Calculated properties

Within PBEsol+D3(BJ), rock salt sodium bromide [Fm3̄m, cubic] is found to have a calculated smallest valence-to-conduction band gap at the same k-point of 4.395 eV. In experiments on it, the band gap is 7.5 eV (NaCl structure, approximate value).

magnesium telluride [Fm3̄m, cubic] (pressurized to 2 GPa) was studied in GW (G0W0@r2SCAN), where its calculated smallest valence-to-conduction band gap at the same k-point equals 3.576 eV. As measured, MgTe (F-43m) at ambient pressure has a band gap of 3.5 eV (quoted in the Experimental column of Table 1).

Within vdW-DF, LaMg2Si2 [I4/mmm] is found to have a volume per atom of 22.5 Å³/atom.

Within PET-OMAD-S (machine-learned potential), L21 TiNi₂Ga is found to have an arithmetic mean of the Voigt and Reuss shear moduli of 50.27 GPa, a Young's modulus E in the Hill approximation of 137.2 GPa, a C11 of 194.4 GPa, a C12 of 156.9 GPa, a C44 of 94.89 GPa and a VRH Poisson's ratio of 0.365.

Mg2ScZrAu2Cu2 [P-4m2] (on the lattice of Mg2ScZrAu2Ag2) was studied in DFT (PBEsol), where its near-Fermi-level density of states (DOS, window half-width ≈ 0.2 eV) equals 0.620 states/eV per atom.

Ca₄AsSbO [I4mm, tetragonal] ((100) in-plane biaxial strain of +0.8%) was studied in DFT-LDA, where its volume per atom equals 23.0 Å³/atom.

CaHfSiO₅ [C2/c, monoclinic] was studied in DFT-LDA, where its calculated smallest valence-to-conduction band gap at the same k-point equals 4.954 eV.

Within DFT (PBEsol), Tl₂O₆BrCl [R3m, rhombohedral] is found to have a C33 of 16.81 GPa, a C44 of 10.09 GPa, a Γ-point frequency of the computational cell's topmost phonon branch of 903.1 cm-1, a formation energy referenced to the R3m phases of TlO₃Cl and TlO₃Br of 4.366 meV/atom, a VRH Poisson's ratio of 0.277 and a longitudinal wave velocity of the polycrystalline aggregate of 2.323 km/s.

alpha-lithium oxide was studied in PBEsol+D3(BJ), where its calculated energy gap equals 4.96 eV. In the lab, it shows a band gap of 8.0 eV (single crystal).

InGaTe₂ [P4/mmm, tetragonal] (pressurized to 6 GPa) was studied in DFT (PBEsol), where its intrinsic resistivity at 300 K equals 14.6 micro-ohm cm.

TaPt₂ [I4/mmm, tetragonal] was studied in HSE06 hybrid DFT, where its volume per atom equals 16.1 Å³/atom. When TaPt2 (Cmcm) is measured, the volume is 15.90 Å³/atom (diffraction).

Ca₃Y₂LuRh₆ [Cmmm, orthorhombic] was studied in BEEF-vdW, where its volume per atom equals 20.4 Å³/atom.

Within HISS, HfSn₃Zr₄P₂ [Fmmm, orthorhombic] is found to have a frequency of the lowest Γ-point optical mode (negative values denote imaginary frequencies) of -168.2 cm-1.

Within SevenNet-0 (machine-learned potential), AgNiSb₂ [P3̄m1, trigonal] is found to have a frequency of the lowest Γ-point optical mode (negative values denote imaginary frequencies) of 47.30 cm-1.

Zn₂GeSiN₄ [Pm, monoclinic] was studied in HSE06 hybrid DFT, where its calculated smallest valence-to-conduction band gap at the same k-point equals 2.032 eV.

Within DFT (PBEsol), AgAlTe2 [I-42d] (-0.8% biaxial strain in the (110) plane) is found to have a volume per atom of 29.6 Å³/atom. In the lab, unstrained AgAlTe2 (I-42d) shows a volume of 29.31 Å³/atom (diffraction).